r2SCAN meta-GGA predicts that Ag (No. 225) has a volume of 17.3 Å³ per atom. As measured, it has a volume of 17.06 Å³/atom (diffraction).
DFT-LDA predicts that Sr₂SI₂ (No. 72) (remark: doubtful: it relaxed to a cell whose proportions differ from the given one's by over 8%) has a volume of 35.0 Å³ per atom.
MACE-MPA-0 (machine-learned potential) gives Al5BN6 (R3) a volume of 9.7 Å³ per atom.
rVV10 predicts that GeSi₃C₃Sn (No. 156) has a volume of 14.7 Å³ per atom.
PET-MAD-S 1.6 (machine-learned potential) gives rock-salt CaSe (uniaxially strained by +2.4% along [111]) a volume of 26.5 Å³ per atom.
PET-OMAD-S (machine-learned potential) gives BaCaZr₂O₆ (No. 38) a volume of 14.3 Å³ per atom.
GGA-PBEsol predicts that Bi2CuSn (C2/m) (at 0.5 GPa) has a volume of 24.8 Å³ per atom.
EAM (force field) predicts that Al₂Cu (No. 139) has a volume of 13.4 Å³ per atom. In experiments on Al2Cu (I4/mcm), the volume is 14.96 Å³/atom (diffraction).
PBE+D3 predicts that Au3AgIn (P3m1) (-1% biaxial strain in the (0001) plane) has a volume of 20.2 Å³ per atom.
r2SCAN meta-GGA predicts that CaBe₂As₂ (No. 164) (uniaxially strained by +2% along [0001]) has a volume of 18.0 Å³ per atom.
GGA-PBEsol gives SnGeTi₂O₈ (No. 47) (uniaxially strained by +0.8% along [001]) a volume of 10.7 Å³ per atom.
r2SCAN meta-GGA predicts that diamond-cubic Ge has a volume of 22.9 Å³ per atom. In experiments on Ge (Fd-3m), the volume is 22.63 Å³/atom (diffraction).
MACE-MPA-0 (machine-learned potential) gives Cu₂TeSe (No. 187) ((0001)-plane biaxial strain: -2%) (remark: doubtful: it relaxed to a cell whose proportions differ from the given one's by over 8%) a volume of 19.0 Å³ per atom.
SevenNet-l3i5 (machine-learned potential) gives bilayer iridate Sr₃Ir₂O₇ (No. 68) (uniaxially strained by -2% along [100]) a volume of 13.6 Å³ per atom.
GGA-PBE predicts that cubic SrTiO₃ (No. 221) has a volume of 12.2 Å³ per atom. As measured, it has a volume of 11.91 Å³/atom (diffraction).
GGA-PBE gives SnSi₃C₂Ge₂ (No. 6) a volume of 16.3 Å³ per atom.
GGA-PBEsol gives ilmenite-type MnSnO3 (R-3) (+3% biaxial strain in the (0001) plane) a volume of 12.3 Å³ per atom. In experiments on unstrained MnSnO3 (R-3), the volume is 12.02 Å³/atom (diffraction).
GGA-PBE gives PtNiGe (No. 119) ((001)-plane biaxial strain: -0.75%) a volume of 15.4 Å³ per atom.
GGA-PBEsol predicts that Ba₃Zr₂Te₇ (No. 139) has a volume of 36.0 Å³ per atom.
GGA-PBE predicts that orthorhombic Cd₂SnO₄ has a volume of 13.2 Å³ per atom. Experimentally, Cd2SnO4 (Pbam) has a volume of 12.51 Å³/atom (diffraction).
GGA-PBE predicts that Ho₄FeAs (No. 124) has a volume of 24.3 Å³ per atom.
r2SCAN meta-GGA predicts that BaPbNb₂O₆ (No. 123) has a volume of 13.6 Å³ per atom.
PET-OMAD-S (machine-learned potential) gives Ag3AsS3 (R3c) a volume of 20.4 Å³ per atom. In the lab, Ag3AsS3 (R3c) shows a volume of 20.98 Å³/atom (diffraction).
SevenNet-l3i5+D3(BJ) (machine-learned potential) gives HfZr3O8 (I-42m) a volume of 11.4 Å³ per atom.